First-principles data

Hf1 O9 Pb3 Sn2 (P4/mmm) by PBE -> volume 14.1 Å³ per atom
P1 W1 (P6̄m2), under 2.5 GPa pressure by PET-OMat-S (machine-learned potential) -> volume 14.4 Å³ per atom; vs observed: P1 W1 (Pnma) at ambient pressure: volume = 14.39 Å³/atom (diffraction)
As1 Mo1 P3 W1 (Cm) by PBEsol -> volume 15.0 Å³ per atom
Al3GaO6 (R-3), R-3 order with 50% unlike pairs by PET-MAD-S 1.6 (machine-learned potential) -> volume 8.8 Å³ per atom